According to DFT-LDA, a (112̄0)-oriented surface of CdSnTe₂ (No. 166) (film thickness 4.4 Å) has a surface energy of 0.28 J m-2.
At the MACE-MPA-0 (machine-learned potential) level, zinc blende indium arsenide (No. 216) shows a cell volume per atom of 29.7 Å³ per atom. As measured, it has a volume of 27.79 Å³/atom (diffraction).
At the PET-OMat-S+D3(BJ) (machine-learned potential) level, neutral Cl_Br in BrClV (No. 8) (36-atom supercell, referenced to the pure elements) (remark: doubtful: it relaxed to a cell whose proportions differ from the given one's by over 8%) shows a defect formation enthalpy ΔHf of -0.49 eV.
According to DFT (PBEsol), orthorhombic perovskite barium hafnium sulfide has a conduction-band effective mass of 0.27 m_e.
At the DFT (r2SCAN) level, neutral V_Ni in InLa₂Ni₂ (No. 127) (supercell size: 30 atoms) shows an average DOS within approximately ±0.4 eV of the Fermi level of 0.726 states/eV per atom.
According to DFT (PBE), beta1-Cu3Al (Fm-3m) has an average DOS within approximately ±0.4 eV of the Fermi level of 0.280 states/eV per atom.
According to DFT-LDA, a (0001) film of Tl (about 14 Å thick) has a work function φ of 3.85 eV.
At the hybrid DFT (HSE06) level, neutral V_Si (site 2 of 2) in silicon (No. 63) (biaxially strained by +1% in the (112̄0) plane, cell of 32 atoms) shows a calculated maximum gap around the Fermi energy of 1.217 eV and a calculated HOMO-LUMO energy gap ΔEHL of 1.217 eV. In the lab, undoped Si (diamond-type) shows a band gap of 1.1 eV (indirect).
According to DFT (PBEsol), a (101)-oriented surface of Cu₂S₂Sr (No. 139) (film thickness 10.7 Å) has a surface energy of 0.65 J m-2.
At the DFT (r2SCAN) level, Ga_Si in ditantalum silicide (No. 72) (-1% biaxial strain in the (100) plane, 1/8 doping) shows an energy of substitution of 0.97 eV.
According to DFT (PBEsol), C₃Ta₂Ti (No. 12) has a shortest interatomic distance of 2.162 Å.
According to DFT (PBE), a nanosheet of HfPtSSeTe₂ (remark: doubtful) has a work function φ of 4.35 eV.
At the MACE-MPA-0 (machine-learned potential) level, a neutral Pb vacancy (next to 3 S and 3 Se) in Pb3S2Se (P-3m1) (24-atom cell, from the pure elements) shows a defect formation enthalpy ΔHf of 1.80 eV.
At the vdW-DF-cx level, Cu3AgBr4 (P-43m) shows a conduction-band effective mass of 0.17 m_e.
According to PET-OMat-S (machine-learned potential), Cd substituting for Al in InAlGa2Sb4 (Pmm2) (1 in 4) has an energy of substitution of 0.43 eV.
According to DFT (PBE), Ga_Mn in HfMnO₃ (No. 161) (1 out of 8) has a lattice parameter a of 5.396 Å, a unit cell dimension c of 14.48 Å, a mean distance between the dopant and its 6 nearest neighbours of 2.303 Å and a relative change in volume per atom of 0.505 %.